Compound & Space group & Case & experiment & Functional & Volume [Å³ per atom] \\
\hline
Mg$_{2}$NH & R-3m & - & - & r2SCAN & 11 \\
Ga2AlN2As & P3m1 & at 4 GPa & - & LDA & 14 \\
CoNi3Si8 & Pm-3m & -1.5% uniaxial strain along [110] & - & MACE-MPA-0 (machine-learned potential) & 13 \\
SnSb$_{2}$Te$_{4}$ & R-3m & - & volume 31.94 Å³/atom (diffraction) & rVV10 & 34 \\
BeZnS$_{2}$ & P-4m2 & uniaxial strain ∥ [001]: +1.5% & - & PET-OMat-S (machine-learned potential) & 17 \\
Na$_{2}$TlInF$_{6}$ & R3 & - & - & PBEsol & 16 \\
SrPd$_{2}$SiSb & I4mm & - & - & rev-vdW-DF2 & 21 \\
Mg$_{6}$ZnAl & Pm-3 & - & - & N12-SX & 20 \\